First-principles data

| compound | symmetry | case | theory | remark | result | observed |
|---|---|---|---|---|---|---|
| TiGa3 | Pm-3m | on the lattice of ScGa3 | PET-OMat-S (machine-learned potential) | - | lowest optical phonon at the zone centre (negative if imaginary) 114.0 cm⁻¹ | - |
| trigonal AlAs<sub>3</sub>Ga<sub>2</sub> | P3m1, No. 156 | uniaxial [11-20] strain of +2% | PBEsol | - | lowest optical phonon at the zone centre (negative if imaginary) 53.12 cm⁻¹ | - |
| Ca2MnVO6 | P4/mmm | - | PET-OMat-S (machine-learned potential) | - | lowest optical phonon at the zone centre (negative if imaginary) -68.71 cm⁻¹ | - |
| orthorhombic CGe<sub>4</sub>Si<sub>5</sub> | Imm2, No. 44 | +1.5% (001) biaxial strain | PBEsol | - | lowest optical phonon at the zone centre (negative if imaginary) 69.14 cm⁻¹ | - |
| AuCu3-type lanthanum tristannide | - | - | rev-vdW-DF2 | - | lowest optical phonon at the zone centre (negative if imaginary) 53.08 cm⁻¹ | - |
| orthorhombic boron thiophosphate | I222, No. 23 | - | PBEsol+D3 | - | lowest optical phonon at the zone centre (negative if imaginary) 96.14 cm⁻¹ | - |
| tetragonal AlCu<sub>2</sub>GaTe<sub>4</sub> | I-4, No. 82 | - | PET-MAD-S 1.6 (machine-learned potential) | - | lowest optical phonon at the zone centre (negative if imaginary) 56.89 cm⁻¹ | - |
| cubic boron monoarsenide | F-43m, No. 216 | +2.25% [110]/[001] shear strain | PBEsol | - | lowest optical phonon at the zone centre (negative if imaginary) 681.2 cm⁻¹; mean electronic relative permittivity 9.891; long-wavelength refractive index (mean over directions) 3.145 | unstrained BAs (F-43m): refractive index 3.04 (at 908 nm, Fabry-Perot interference) |
| cubic perovskite caesium cadmium fluoride | - | +2% (001) biaxial strain | PBEsol | - | lowest optical phonon at the zone centre (negative if imaginary) 71.94 cm⁻¹ | - |
| tetragonal CdKSb | P4/nmm, No. 129 | ε<sub>biax</sub> = -3% in the (001) plane, all other strains zero | LDA | doubtful: the k-mesh, or the interpolation on it, may be too coarse | lowest optical phonon at the zone centre (negative if imaginary) 29.44 cm⁻¹ | - |
| triclinic H<sub>6</sub>Li<sub>2</sub>O<sub>10</sub>SSe | P1, No. 1 | - | MACE-MPA-0 (machine-learned potential) | - | lowest optical phonon at the zone centre (negative if imaginary) 61.58 cm⁻¹ | - |
| orthorhombic NbO<sub>6</sub>Pb<sub>2</sub>Sn | Pmm2, No. 25 | - | MACE-MPA-0 (machine-learned potential) | - | lowest optical phonon at the zone centre (negative if imaginary) -78.79 cm⁻¹ | - |